Calculated properties

With PBEsol+U, we obtain for cubic Cu3N (Pm-3m) (+2.25% isotropic strain within the (001) plane) a volume of 13.7 Å³ per atom. When unstrained Cu3N (Pm-3m) is measured, the volume is 13.87 Å³/atom (diffraction).

With PET-OMAD-S (machine-learned potential), we obtain for InAl2P2Sb (P3m1) a volume of 24.4 Å³ per atom.

Calculations on orthorhombic ZrAgInSn (Pmmm) with r²SCAN+SOC yield a volume of 21.0 Å³ per atom.

With PET-OMAD-S+D3(BJ) (machine-learned potential), we obtain for cubic HfNb2O7 (Pa-3) a volume of 19.0 Å³ per atom.

Calculations on cotunnite-type CaCl2 (Pnma) with GGA-PBEsol yield a volume of 22.3 Å³ per atom. Experiment gives CaCl2 (Pnnm) a volume of 28.09 Å³/atom (diffraction).

With r²SCAN, we obtain for monoclinic Zr2P2O (C2/m) (-3% isotropic strain within the (100) plane) a volume of 18.2 Å³ per atom.

Calculations on rutile WO2 with r²SCAN yield a volume of 11.0 Å³ per atom. In the lab, WO2 (P21/c) shows a volume of 11.09 Å³/atom (diffraction).

Calculations on Zr3Te (Pm-3m) with MACE-MPA-0 (machine-learned potential) yield a volume of 21.5 Å³ per atom.

Calculations on orthorhombic Ti2NbCoIr2Al6 (Amm2) with GGA-PBEsol yield a volume of 14.4 Å³ per atom.

With HSE, we obtain for trigonal NbWSiC3 (P3m1) a volume of 12.3 Å³ per atom.

Calculations on rhombohedral BaMg3C4N8 (R-3m) with HSE yield a volume of 13.0 Å³ per atom.

With PET-OMAD-S+D3(BJ) (machine-learned potential), we obtain for tetragonal ordered Sc0.5In0.25Al0.25N (P4mm) a volume of 10.7 Å³ per atom.